DFT results

According to PET-OMAD-S (machine-learned potential), Ga3PAsSb [Imm2] has a volume of 23.6 Å³ per atom. According to r2SCAN+SOC, Cs2K2Cu3Ag [Pmm2] has a volume of 37.1 Å³ per atom. At the r2SCAN level, tetragonal intermetallic TiV3 [P4/mmm, No. 123] shows a volume of 14.1 Å³ per atom. According to HSE06, rhombohedral ordered Ge0.4Si0.6 [R3m, No. 160] has a volume of 21.1 Å³ per atom. According to mBEEF, ZrGeSb [P4/nmm] has a volume of 20.7 Å³ per atom. At the HSE06 level, hexagonal Zr2N2Se [P63/mmc, No. 194] shows a volume of 15.1 Å³ per atom. According to PBEsol, rhombohedral strontium gold phosphide (SrAu4P2) [R-3m, No. 166] has a volume of 19.2 Å³ per atom. According to PBEsol, InGaO2 [C2/c] has a volume of 16.6 Å³ per atom. According to r2SCAN, HfZr2Rh6Ga3 [Immm] (at 7.5 GPa) has a volume of 14.9 Å³ per atom. According to PBEsol, trigonal AlGa2N2Sb [P3m1, No. 156] has a volume of 15.7 Å³ per atom. According to r2SCAN, BaMgAu2Si2 [P-3m1] has a volume of 21.7 Å³ per atom. According to optB86b-vdW, hexagonal intermetallic Cd4Pd2GaAl [P-6m2, No. 187] has a volume of 18.5 Å³ per atom. According to PET-OMat-S (machine-learned potential), MoRhAl [I4mm] has a volume of 14.4 Å³ per atom. According to SOGGA, tetragonal Ti2Zr2GeSi [P4mm, No. 99] has a volume of 17.3 Å³ per atom. According to rVV10, trigonal SnNbS2Se2 [P-3m1, No. 164] (+2.4% biaxial strain in the (0001) plane) has a volume of 23.8 Å³ per atom. At the PBEsol level, trigonal rubidium palladium fluoride (Rb2PdF6) [P-3m1, No. 164] (at 5 GPa) shows a volume of 14.2 Å³ per atom. When Rb2PdF6 (Fm-3m) at ambient pressure is measured, the volume is 17.48 Å³/atom (diffraction).